First-principles data

Sc₆AgTeSe [P6̄2m] by MACE-MPA-0 (machine-learned potential) -> E_f -0.6 eV atom⁻¹
C₆H₂Cl₂N₂O [P2₁2₁2₁], constrained to the C₆H₂Br₂N₂O lattice by rVV10 -> conduction-band effective mass 4.79 m₀
V₂WMo₂ [R3̄m] by r2SCAN meta-GGA -> density of states N(E) averaged over approximately EF ± 0.2 eV 0.552 states/eV per atom
α-SnSe [Pnma] by rev-vdW-DF2 -> unit-cell parameter a 11.72 angstrom, b lattice parameter 4.209 angstrom, c lattice constant 4.439 angstrom, mass density 5.999 g/cc, average nearest-neighbor distance ⟨dNN⟩ 2.777 angstrom, minimum nearest-neighbour distance for Sn 2.777 angstrom [lab value: a = 11.48, b = 4.15, c = 4.43 Å (orthorhombic Pnma layered, ceramic, 300 K, Pnma setting, XRD, on the paper's own axes), density = 6.2 g/cm³]